{"compound": "rock salt hafnium(III) nitride", "method": "SCAN", "volume [Å³ per atom]": 11.4, "measured": "volume = 11.53 Å³/atom (diffraction)"}
{"compound": "Se (elemental selenium)", "space_group": "P3_121, trigonal", "system": "+1.5% biaxial strain in the (0001) plane", "method": "PBE+D3(BJ)", "calculated bandgap [eV]": 0.57, "measured": "unstrained Se (hexagonal, P3121): band gap = 1.77 eV"}
{"compound": "Zn4SiIBr3", "space_group": "P-43m", "method": "DFT (LDA)", "enthalpy of formation [eV atom⁻¹]": -0.14}
{"compound": "ZrS2 (zirconium disulphide)", "system": "nanosheet, +3% biaxial strain in its plane", "method": "HSE06@PBE", "calculated bandgap [eV]": 1.99}
{"compound": "FeCr2CSn", "space_group": "P4/mmm, tetragonal", "method": "revPBE", "density of states N(E) averaged over approximately E_F ± 0.2 eV [states/eV per atom]": 0.819, "spin polarization around the Fermi energy [%]": -41.12, "largest local spin magnetic moment μ_spin [μB]": 1.624}
{"compound": "LaScAl2O6", "space_group": "I-42m, tetragonal", "method": "AM05", "electron effective mass m* [mₑ]": 1.32}
{"compound": "WMo2VS8", "space_group": "Pmm2, orthorhombic", "system": "-2.25% biaxial strain in the (100) plane", "method": "PBE+D3(BJ)", "lattice constant a [Å]": 3.172, "unit cell dimension b [Å]": 11.60, "unit-cell edge length c [Å]": 5.339, "ρ_calc [g/cm^3]": 5.777, "nearest-neighbor distance averaged over all atoms [Å]": 2.361, "shortest bond length from S to its first coordination sphere [Å]": 2.333}
{"compound": "LiMnF3", "space_group": "Pccn, orthorhombic", "method": "DFT-r2SCAN", "calculated bandgap [eV]": 3.31}
{"compound": "ordered Sc0.6In0.2Al0.2N", "space_group": "R3m, rhombohedral", "method": "DFT (LDA)", "calculated bandgap [eV]": 0.80}
{"compound": "Ca2SbH", "space_group": "P-6m2, hexagonal", "system": "at 6 GPa", "method": "DFT-r2SCAN", "electron effective mass m* [mₑ]": 1.07}
{"compound": "YSc4N5", "space_group": "Immm", "system": "+3% biaxial strain in the (001) plane", "method": "DFT-PBE", "maximum first-shell N–neighbour separation r_max [Å]": 2.392, "strain perpendicular to the (001) plane [%]": -1.242}
{"compound": "ordered MoS1.25Se0.75", "space_group": "Pm, monoclinic", "system": "Pm order with 50% unlike pairs", "method": "DFT (LDA)", "calculated bandgap [eV]": 0.66}
{"compound": "tetragonal barium titanium oxide", "method": "r²SCAN+D3(BJ)", "minimum optical phonon frequency ω_min at the Γ point (imaginary modes negative) [cm-1]": -121.2}
{"compound": "BaSrIrO4", "space_group": "I4mm", "method": "DFT-PBEsol", "volume [Å³ per atom]": 14.2}
{"compound": "MnCu3N", "space_group": "P4/mmm, tetragonal", "method": "DFT-PBEsol", "remark": "not the ground state; doubtful", "enthalpy of formation [eV atom⁻¹]": 0.08}
{"compound": "In2NSb", "space_group": "P4/mmm, tetragonal", "method": "DFT-r2SCAN", "calculated bandgap [eV]": 0.00}
{"compound": "VAlB4", "space_group": "Pmmm, orthorhombic", "method": "DFT-PBE", "calculated bandgap [eV]": 0.00}
{"compound": "HfZrO4", "space_group": "Cmmm", "method": "DFT-PBE", "relative energy E_rel (reference: C2/m structure) [meV/atom]": -45.57}
{"compound": "Zr2FeSe2S2", "space_group": "Cm, monoclinic", "system": "+0.5% biaxial strain in the (001) plane", "method": "DFT-PBE", "net spin moment [μB per atom]": 0.29}
{"compound": "BeHgZn2Te4", "space_group": "C2", "method": "PBE+D3(BJ)", "volume [Å³ per atom]": 28.9}
{"compound": "Ge2InSbTe5", "space_group": "Cm, monoclinic", "system": "+4.5% biaxial strain in the (100) plane, other dimensions held", "method": "DFT-PBE", "calculated smallest valence-to-conduction band gap at the same k-point [eV]": 0.357}
{"compound": "TaW", "space_group": "R-3m, rhombohedral", "method": "DFT-PBE", "volume [Å³ per atom]": 17.1}
{"compound": "ScFeO3", "space_group": "R3m, rhombohedral", "method": "revTPSS", "net spin moment [μB per atom]": 0.50}
{"compound": "face-centered cubic gold", "method": "DFT-PBEsol", "C44 [GPa]": 35.21, "Voigt-Reuss-Hill Poisson ratio ν_VRH": 0.435, "longitudinal wave speed c_L in a polycrystal [km s⁻¹]": 3.279, "transverse sound velocity v_t of the polycrystalline aggregate [km s⁻¹]": 1.114, "Debye temperature from elastic constants [K]": 146.7, "measured": "C44 = 42 GPa (cubic, single crystal, 296.5 K), Poisson's ratio = 0.42 (hard drawn), longitudinal speed of sound = 3.24 km/s (polycrystal, 295 K), transverse speed of sound = 1.2 km/s (approximate), Debye temperature = 175 K (resistivity, electrical conductivity)"}